Computed values

1. Ni2PtAg3Bi6 (space group #148), (0001) plane strained biaxially by +0.5%: DFT-HSE06 atomic volume 23 Å^3/atom
2. Tl2ZrF6 (space group P-3m1), +1% biaxial strain in the (0001) plane: DFT-PBEsol (remark: without LO-TO splitting) highest phonon wavenumber at q = 0 (without LO–TO splitting) 563 cm-1
3. MgV2S6 (space group #12): DFT-HSE06 theoretical smallest valence-to-conduction band gap at the same k-point 1.616 eV
4. Li2MgZn (space group #225): DFT (LDA) enthalpy of formation -0.1 eV per atom
5. AgPbTeF (space group #129), under 1.5 GPa: DFT-HSE06 theoretical smallest valence-to-conduction band gap at the same k-point 2.135 eV
6. La3BiAs2 (space group #71): DFT-PBEsol lowest Γ-point phonon frequency excluding acoustic modes (imaginary reported as negative) 63.37 cm-1
7. HfNi6Ga (space group P4/mmm): PET-OMat-S (machine-learned potential) atomic volume 12 Å^3/atom
8. SnC (space group P42/mnm), +1% uniaxial strain along [001]: DFT-PBEsol (remark: doubtful) average high-frequency dielectric constant 9.633, long-wavelength index of refraction (isotropic average) 3.104
9. Ti2Sn3S7Se3 (space group #156), +1.5% strain along [11-20], no Poisson relaxation: HSE06+D3(BJ) theoretical smallest valence-to-conduction band gap at the same k-point 0.881 eV, strain energy 2.477 meV per atom, axial stress under uniaxial loading (tensile positive) 2.364 GPa
10. Cd2MgSeTe2 (space group #44): DFT (LDA) directionally averaged hole effective mass (harmonic mean) 0.219 mₑ, Hill shear modulus 15.09 GPa, E_VRH 40.91 GPa, ν (Hill average) 0.355, longitudinal sound velocity v_l (polycrystalline) 3.551 km/s
11. Ba2LaTaO6 (space group #148): DFT-r2SCAN (remark: doubtful: two programs disagree under PBEsol) static relative permittivity 45 [lab value: Ba(La0.5Ta0.5)O3 (alloy): static permittivity = 37 (ceramic, microwave frequency)]
12. CdZnGeSe4 (space group #82): rSCAN (remark: doubtful) directionally averaged hole effective mass (harmonic mean) 0.344 mₑ
13. CdAg (space group P4/nmm): vdW-DF3-opt1 atomic volume 19 Å^3/atom [lab value: CdAg (Pm-3m): volume = 18.46 Å³/atom (diffraction)]
14. FePt2In (space group P4/mmm): PET-OMat-S (machine-learned potential) (remark: not the ground state) lowest Γ-point phonon frequency excluding acoustic modes (imaginary reported as negative) 72.24 cm-1
15. niobium monosulfide (space group #187), (10-10) plane strained biaxially by +1%: DFT-r2SCAN lattice constant c 3.347 Å, density 6.559 g/cc, mean nearest-neighbour (NN) spacing 2.532 Å, min. S–1NN distance 2.532 Å, longest S bond length in the first coordination shell 2.541 Å, out-of-plane strain normal to (10-10) -0.787 % [lab value: unstrained NbS (WC type, P-6m2): a = 3.32, c = 3.23 Å (S-poor, in equilibrium with Nb, X-ray powder diffraction)]
16. In8Bi3P5 (space group #119): DFT-PBEsol isotropic aggregate V_S 1.846 km/s, elastic Debye temperature θ_D 198.9 K
17. Be3Hg2ZnS6 (space group P3m1), -2.4% biaxial strain in the (0001) plane: sX-LDA theoretical bandgap 0.6 eV
18. In2GaAlP4 (space group #160): DFT-HSE06 theoretical bandgap 1.8 eV [lab value: Al0.25Ga0.25In0.5P (alloy, F-43m): band gap = 2.25 eV (disordered alloy, at direct-indirect crossover composition)]
19. LaSc3S4 (space group #221): DFT-PBEsol lowest Γ-point phonon frequency excluding acoustic modes (imaginary reported as negative) 92.33 cm-1
20. Eu2Co4AsP3 (space group Amm2): DFT-PBEsol isotropic aggregate V_S 3.077 km/s, elastic Debye temperature θ_D 415.2 K
21. AuAg (space group #227): DFT-HSE06 theoretical bandgap 0.0 eV
22. Ca2Rh3Mg (space group #166): DFT-r2SCAN theoretical bandgap 0.0 eV
23. Mo3S3Se2Te (space group #8): r²SCAN+D3(BJ) enthalpy of formation -0.8 eV per atom
24. Ru2CuAl3 (space group #65): PET-OMAD-S (machine-learned potential) B_0 176 GPa